First-principles data

DFT (LDA) run on Li₂TaNbO₆ (R3̄, rhombohedral) finished: electron effective mass = 0.60 electron masses
DFT (PBE) run on HfSi₂O₆ (C2, monoclinic) finished: hole mass (harmonic mean over directions) = 3.974 m_e
PBE+D3(BJ) run on VSnSe₄ (P3̄m1, trigonal), +1.5% uniaxial strain along [11-20] finished: volume = 22.5 Å³ per atom
DFT (PBE) run on Ta₃NbO₁₀ (Pmm2, orthorhombic), +4.5% uniaxial strain along [001], other dimensions held finished: calculated band gap = 1.79 eV
DFT (PBE) run on HfTi₃O₈ (Cm, monoclinic), -2.25% biaxial strain in the (001) plane finished: lattice constant a = 12.37 Å, lattice constant b = 3.772 Å, lattice constant c = 8.931 Å, density = 4.919 g/cm³, mean distance to the nearest neighbour = 1.851 Å, shortest distance from Ti to its first shell of neighbours = 1.752 Å
DFT (PBE) run on Li₃In₂ (R3̄m, rhombohedral) finished: lattice constant a = 4.756 Å, lattice constant c = 14.63 Å, density = 4.352 g/cm³, mean distance to the nearest neighbour = 2.852 Å; vs measured: a = 4.74, c = 14.7 Å (single crystal, single-crystal X-ray diffraction)
DFT (LDA) run on Pb₂CdCl₆ (P3m1, trigonal) finished: lowest optical phonon at the zone centre (negative if imaginary) = 21.08 cm⁻¹
hybrid DFT (HSE06) run on Pb₂MgS₂Se (P3m1, trigonal), on the lattice of Pb2CdS2Se finished: calculated smallest direct gap = 1.202 eV
DFT (r2SCAN) run on SrSi₆N₈ (Imm2, orthorhombic), -4.5% uniaxial strain along [001] finished: volume = 11.4 Å³ per atom; vs measured: unstrained SrSi6N8 (Imm2): volume 11.64 Å³/atom (diffraction)
DFT (r2SCAN) run on Ti₃V₃Al₂C₄ (P3m1, trigonal) finished: calculated band gap = 0.00 eV
SevenNet-l3i5 (machine-learned potential) run on In₅AlAs₄N₂ (Pmm2, orthorhombic) (remark: without LO-TO splitting) finished: highest zone-center phonon = 429 cm⁻¹
DFT (r2SCAN) run on Sc4O3S3 (P2/m) finished: volume = 15.7 Å³ per atom
PBE+U run on K₂Ni₆O₇ (P4₂/mnm, tetragonal) finished: lattice constant a = 9.357 Å, lattice constant c = 4.173 Å
DFT (PBEsol) run on GaAlB2N4 (R3m) (remark: without LO-TO splitting) finished: highest zone-center phonon = 1170 cm⁻¹
AM05 run on AuSn8Sb (C222), +2.25% biaxial strain in the (001) plane, other dimensions held finished: density of states within about 0.2 eV of the Fermi level = 0.480 states/eV per atom
DFT (r2SCAN) run on NaBiSe₂ (R3̄m, rhombohedral) (remark: doubtful) finished: hole mass (harmonic mean over directions) = 0.692 m_e
revPBE run on SnSiC₂ (P6₃mc, hexagonal), +3% shear strain between [1-100] and [0001] finished: hole mass (harmonic mean over directions) = 0.519 m_e
PET-OMat-S (machine-learned potential) run on strontiofluorite (SrF₂), -0.5% biaxial strain in the (110) plane finished: energy relative to the unstrained cell = 0.292 meV/atom, mean in-plane stress, positive in tension = -0.567 GPa
DFT (PBE) run on W3S5Se, sheet, +0.75% uniaxial strain along a shortest lattice vector (remark: doubtful) finished: electron affinity = 3.76 eV
DFT (PBEsol) run on SnGe (I-4m2), at 4 GPa finished: density of states within about 0.2 eV of the Fermi level = 0.401 states/eV per atom, mean Fermi velocity = 13.08 10⁵ m/s
r2SCAN+D3(BJ) run on W4S3Se5 (P3m1), +1% biaxial strain in the (0001) plane finished: strain normal to the (0001) plane = -0.411 %
optB88-vdW run on InGaAsSb (R3m, rhombohedral), +2% biaxial strain in the (10-10) plane finished: density of states at the Fermi level = 0.122 states/eV per atom, energy relative to the unstrained cell = 5.763 meV/atom, mean in-plane stress, positive in tension = 1.496 GPa
DFT (PBE) run on Sn₄SSeTe₂ (Pmm2, orthorhombic) finished: volume = 29.9 Å³ per atom
PBE+D3(BJ) run on Al₃B₅Sb₈ (Pm, monoclinic) finished: formation energy = 0.42 eV per atom
MACE-MPA-0+D3(BJ) (machine-learned potential) run on HfPtSe₄ (P2/m, monoclinic), +1.5% uniaxial strain along [001] finished: volume = 22.8 Å³ per atom
DFT (r2SCAN) run on TiPt₃Si₄ (Pm, monoclinic), -2.25% biaxial strain in the (001) plane finished: volume = 15.0 Å³ per atom
DFT (PBE) run on PbGe₇ (P3m1, trigonal), +3.6% uniaxial strain along [1-100], other dimensions held (remark: doubtful) finished: energy relative to the unstrained cell = 9.580 meV/atom
DFT (PBEsol) run on antiperovskite Ni₃GaN, on the lattice of Mn3GaN finished: mean distance to the nearest neighbour = 2.017 Å, mean distance from the Ni site to its 2 nearest neighbours = 1.863 Å
DFT (PBEsol) run on KLi3GeO4 (P-1), -0.5% biaxial strain in the (001) plane finished: calculated smallest direct gap = 3.622 eV
DFT (PBEsol) run on Ba3Pb3Nb4S16 (C2/m) finished: volume = 27.2 Å³ per atom
WC run on TaNb₆N₇ (P6̄m2, hexagonal) finished: calculated band gap = 0.00 eV
rigid-ion Morse (force field) run on tetragonal ZrO₂, +2.4% uniaxial strain along [001], other dimensions held (remark: doubtful: this method may have relaxed the cell to another structure than the given one) finished: lowest optical phonon at the zone centre (negative if imaginary) = 402.7 cm⁻¹